DFT results

PET-MAD-S 1.6 (machine-learned potential) run on 3C-silicon carbide, under an applied pressure of 10 GPa finished: cell volume per atom = 9.9 Å³/atom [observed: SiC (F-43m) at ambient pressure: volume 10.35 Å³/atom (diffraction)]
PBEsol run on GeSi2 (I-4m2), +1% uniaxial strain along [001] finished: mh* (harmonic average over directions) = 0.167 m₀, E(ε) − E(0) = 0.725 meV atom⁻¹, uniaxial stress (+ tensile, − compressive) = 1.126 GPa
PET-OMat-S (machine-learned potential) run on MoWNb (No. 42), biaxially strained by +3.6% in the (001) plane, cell otherwise fixed finished: E(ε) − E(0) = 64.52 meV atom⁻¹, average in-plane stress (σxx + σyy)/2 (tensile > 0) = 15.93 GPa
Stillinger-Weber (force field) run on Hg3SeTe2 (No. 156) finished: single-crystal elastic constant C44 = 13.99 GPa, Hill-averaged Poisson ratio = 0.345, aggregate compressional wave velocity VP = 2.840 km s⁻¹, transverse wave speed cT in a polycrystalline solid = 1.380 km s⁻¹, θD^el = 145.7 K
HSE06 run on KFeHf2O6 (Amm2) (remark: not the ground state) finished: net magnetic moment μ = 0.50 μB/atom
PBEsol run on antifluorite disodium sulfide (No. 225) finished: cell volume per atom = 22.9 Å³/atom [observed: volume 23.39 Å³/atom (diffraction)]
PBE run on rock-salt magnesium telluride, biaxially strained by +1.5% in the (001) plane, cell otherwise fixed finished: E(ε) − E(0) = 4.082 meV atom⁻¹, average in-plane stress (σxx + σyy)/2 (tensile > 0) = 1.522 GPa
r2SCAN run on cuprite-type argentous oxide (remark: doubtful: the gap is so narrow that the bands may be inverted) finished: electron effective mass m* = 0.52 m₀ [observed: electron mass 0.7 m_e]